{"formula": "CaNiSnGe2", "sg": "I4mm", "xc": "PET-OMat-S (machine-learned potential)", "c44 [GPa]": 19.12, "frequency of the highest optical mode at Γ in the computed cell [cm^-1]": 238.0, "Poisson's ratio νH in the Hill approximation": 0.358, "longitudinal sound velocity vl (polycrystalline) [km/s]": 4.134, "transverse acoustic velocity vT in polycrystalline form [km/s]": 1.944, "Debye temperature (elastic) [K]": 238.0}
{"formula": "ZnTi3", "sg": "Pm-3m, No. 221", "xc": "AM05", "electronic density of states near the Fermi level (within about 0.4 eV) [states/eV per atom]": 1.215}
{"formula": "KCsCAs2", "sg": "Cm, No. 8", "case": "(3+3) SL", "xc": "PBEsol", "remark": "doubtful", "mh* (harmonic average over directions) [m₀]": 1.055}
{"formula": "AuCsTe", "sg": "Cmcm, No. 63", "xc": "PET-OMAD-S (machine-learned potential)", "formation enthalpy [eV per atom]": -0.59}
{"formula": "Nb4P2BN", "sg": "P-3m1, No. 164", "case": "(1+1) SL", "xc": "optB88-vdW", "electronic density of states near the Fermi level (within about 0.4 eV) [states/eV per atom]": 0.409}
{"formula": "Sn2Ni3Cu3", "sg": "P-3m1, No. 164", "case": "(2+2) SL", "xc": "PBEsol", "calculated band-gap energy [eV]": 0.00}
{"formula": "Bi2NiRhSr", "sg": "P4/nmm, No. 129", "xc": "TPSS", "calculated band-gap energy [eV]": 0.00}
{"formula": "L12 Rh3Ta", "xc": "r2SCAN+rVV10", "remark": "doubtful: it includes the strain energy of another functional's geometry", "formation enthalpy [eV per atom]": -0.64}
{"formula": "Al2PtIr", "sg": "R-3m, No. 166", "case": "(2+2) SL", "xc": "r2SCAN", "electronic density of states near the Fermi level (within about 0.4 eV) [states/eV per atom]": 0.435}
{"formula": "GeS2 (germanium(IV) sulfide)", "sg": "I-42d, No. 122", "xc": "optB88-vdW", "remark": "doubtful: it relaxed to a cell whose proportions differ from the given one's by over 8%", "average volume per atom [Å^3/atom]": 23.8, "expt.": "volume = 22.88 Å³/atom (diffraction)"}
{"formula": "LaAuInGa2", "sg": "Imm2", "xc": "r2SCAN", "formation enthalpy [eV per atom]": -0.68}
{"formula": "BeHgGe2As4", "sg": "I-4", "xc": "rSCAN", "remark": "doubtful: it includes the strain energy of another functional's geometry", "formation enthalpy [eV per atom]": -0.10}
{"formula": "AlNiCoZrY", "sg": "Pmm2, No. 25", "case": "(1+1) SL", "xc": "PET-OMat-S (machine-learned potential)", "average volume per atom [Å^3/atom]": 17.3}
{"formula": "SiGeS4", "sg": "I-4", "case": "1 + 1 superlattice", "xc": "rSCAN", "calculated band-gap energy [eV]": 2.73}
{"formula": "PbAt2", "case": "nanosheet, two monolayers stacked with a 180° twist, astatine above astatine", "xc": "rVV10", "E_vac − E_CBM [eV]": 4.12}
{"formula": "NaKPo", "sg": "P4/nmm, No. 129", "xc": "PBEsol+D3", "average volume per atom [Å^3/atom]": 35.5}
{"formula": "IrAgBa2S4", "sg": "C2/m, No. 12", "case": "(1+1) SL", "xc": "LDA", "electronic density of states near the Fermi level (within about 0.4 eV) [states/eV per atom]": 0.774}
{"formula": "GaInCo4Nb4", "sg": "P4/m, No. 83", "case": "(1+1) SL", "xc": "PBEsol", "electronic density of states near the Fermi level (within about 0.4 eV) [states/eV per atom]": 0.662}
{"formula": "Ga2AlInSe2S2", "sg": "P3m1", "case": "2 + 2 superlattice", "xc": "TPSS", "remark": "doubtful: it includes the strain energy of another functional's geometry", "formation enthalpy [eV per atom]": -0.63}
{"formula": "Cu3YP2", "sg": "P-3m1, No. 164", "xc": "LDA", "electronic density of states near the Fermi level (within about 0.4 eV) [states/eV per atom]": 0.112}
{"formula": "MoSi2-type ZnTi2", "xc": "PBEsol", "average volume per atom [Å^3/atom]": 15.7}
{"formula": "Ni4MoV", "sg": "Pmmn, No. 59", "case": "(2+2) SL", "xc": "mBEEF", "formation enthalpy [eV per atom]": -0.16}
{"formula": "SnCrVC", "sg": "P-3m1, No. 164", "xc": "r2SCAN", "total magnetic moment per atom [μB per atom]": 0.67}
{"formula": "Co2Ni", "sg": "Pnma", "xc": "PBEsol", "total magnetic moment per atom [μB per atom]": 1.29}
{"formula": "SrBaOTe", "sg": "P4/nmm, No. 129", "case": "(1+1) SL", "xc": "SCAN", "remark": "doubtful: it includes the strain energy of another functional's geometry", "formation enthalpy [eV per atom]": -2.50}
{"formula": "YSiGe", "sg": "P6/mmm, No. 191", "case": "(2+2) SL", "xc": "HSE06", "calculated band-gap energy [eV]": 0.00}
{"formula": "SnNi6Sb", "sg": "P-6m2, No. 187", "case": "(1+1) SL", "xc": "PBEsol", "formation enthalpy [eV per atom]": -0.21}
{"formula": "Rb2MnCl4 (rubidium tetrachloromanganate(II))", "sg": "I4/mmm, No. 139", "xc": "DD-r2SCANH", "remark": "not the ground state", "maximum local spin moment [μB]": 4.648, "expt.": "ordered moment = 4.4 μB (tetragonal, for Mn, 4.2 K)"}
{"formula": "NiCoMn6", "sg": "P-6m2, No. 187", "case": "(1+1) SL", "xc": "MACE-MPA-0 (machine-learned potential)", "c44 [GPa]": 62.97, "Poisson's ratio νH in the Hill approximation": 0.308, "longitudinal sound velocity vl (polycrystalline) [km/s]": 5.828, "transverse acoustic velocity vT in polycrystalline form [km/s]": 3.069, "Debye temperature (elastic) [K]": 460.8}
{"formula": "Pb4Ca2Te3Se3", "sg": "Pmmm, No. 47", "case": "(1+1) SL", "xc": "r2SCAN", "mh* (harmonic average over directions) [m₀]": 0.207}
{"formula": "CuKC2", "sg": "P4/mmm, No. 123", "xc": "LDA", "mh* (harmonic average over directions) [m₀]": 1.103}
{"formula": "SrCaPd4Al2", "sg": "P21/m", "case": "2 + 2 superlattice", "xc": "r2SCAN", "electronic density of states near the Fermi level (within about 0.4 eV) [states/eV per atom]": 0.358}